Computed values

BiAs7O12 (P1) by DD-r²SCANH → calculated energy gap 4.29 eV
NaHg2GaS4 (P1) by r2SCAN → electron band mass 0.14 m0
AlB4NP4 (R3m), external pressure of 5 GPa by PBEsol → average volume per atom 11.2 Å^3/atom
V7Cu (I4/mmm) by PET-OMAD-S (machine-learned potential) → average volume per atom 12.7 Å^3/atom
delafossite AgInO2 (R-3m), -2% biaxial strain in the (11-20) plane by r2SCAN → directionally averaged hole effective mass (harmonic mean) 0.844 m0, total energy per atom referenced to zero strain 10.40 meV per atom, average in-plane normal stress (+ tensile, − compressive) -5.538 GPa
PTO (PbTiO3) (Amm2) by MGGAC → electron band mass 0.88 m0
PtCuGaIn (F-43m) by MACE-MPA-0 (machine-learned potential) → elastic modulus C11 95.38 GPa, elastic modulus C12 112.1 GPa, elastic modulus C44 -76.00 GPa
Sc5Pb3 (P63/mcm) by MACE-MPA-0 (machine-learned potential) → average volume per atom 24.8 Å^3/atom; vs lab value: volume = 23.90 Å³/atom (diffraction)